Simulation summary

TlReO4 [P4/nbm] was studied in HSE06 hybrid DFT, where its calculated E_g (direct) equals 3.64 eV.
Within HSE06 hybrid DFT, TlCrS2 [R3m] is found to have a calculated E_g (direct) of 2.00 eV.
Cs2Rb2OCl2 [I4/mmm] was studied in HSE06 hybrid DFT, where its calculated E_g (direct) equals 2.08 eV.
InAlP2 [Pmc21] was studied in HSEsol, where its calculated E_g (direct) equals 2.42 eV, its density ρ equals 3.76 g/cm^3 and its decomposition energy (negative if stable) equals 10 meV/atom. Experiment gives Al0.5In0.5P (alloy, F-43m) a smallest direct gap of 2.61 eV (film, 6e+17 carriers per cm³, p-type cladding layer in laser structure, photoreflectance).
Within HSE06 hybrid DFT, SrPbBr4 [I4_1/amd] is found to have a calculated E_g (direct) of 4.33 eV.
Within HSE06 hybrid DFT, LiScIn2Cl6 [Fm-3m] is found to have a calculated E_g (direct) of 4.31 eV.
Within HSE06 hybrid DFT, HfOS [P6_3mc] is found to have a calculated E_g (direct) of 3.17 eV.
Within HSE06 hybrid DFT, Al3O4F [Cc] is found to have a calculated E_g (direct) of 7.46 eV.
Within r2SCAN+U+rVV10, Cr4Ge3F24 [R-3] is found to have a calculated E_g (direct) of 3.74 eV.
Rb2MnPdBr6 [P4/mbm] was studied in r2SCAN+U+rVV10, where its calculated E_g (direct) equals 0.74 eV.
Within HSE06 hybrid DFT, KGeBr3 [P2_13] is found to have a calculated E_g (direct) of 3.91 eV.
Li2SnF6 [Cmce] was studied in DFT (PBE), where its calculated E_g (direct) equals 5.36 eV.
Within DFT (PBE), Li10Be2O7 [P-1] is found to have a calculated E_g (direct) of 4.56 eV.
Within HSE06 hybrid DFT, Li3YBr6 [C2/m] is found to have a calculated E_g (direct) of 5.29 eV.
MgVF4 [Cmmm] was studied in r2SCAN+U, where its calculated E_g (direct) equals 3.05 eV.
ZnAl2Se4 [Fd-3m] was studied in HSE06+D3, where its calculated E_g (direct) equals 2.61 eV, its density ρ equals 5.07 g/cm^3 and its decomposition energy (negative if stable) equals -32 meV/atom. In experiments on it, the density is 4.84 g/cm³ (spinel, metastable high-pressure phase, X-ray density). In experiments on ZnAl2Se4 (I-4), the band gap is 3.52 eV (at 13 K, by optical spectroscopy, on a single crystal).
Within HSE06 hybrid DFT, LuGaO3 [C2/m] is found to have a calculated E_g (direct) of 4.67 eV and a density ρ of 7.46 g/cm^3. In the lab, LuGaO3 (phase not stated) shows a density of 8.8 g/cm³.
CaCO3 [P-1] was studied in r2SCAN meta-GGA, where its calculated E_g (direct) equals 5.71 eV.
BaLaAuTe3 [Cmcm] was studied in HSE06 hybrid DFT, where its calculated E_g (direct) equals 1.69 eV.
Within r2SCAN+rVV10, Cs2CuMnF6 [I4/mmm] is found to have a calculated E_g (direct) of 0.35 eV.
Within r2SCAN+U, Tl3Cr4O12 [R3] is found to have a calculated E_g (direct) of 2.25 eV.
Within HSEsol, CsMgAs [P6_3/mmc] is found to have a calculated E_g (direct) of 1.31 eV, a density ρ of 3.83 g/cm^3 and a decomposition energy (negative if stable) of 168 meV/atom.
Lu2TaNbO8 [P2] was studied in HSE06 hybrid DFT, where its calculated E_g (direct) equals 5.30 eV.
La4Cr4O11 [Pm] was studied in r2SCAN+U, where its calculated E_g (direct) equals 2.02 eV.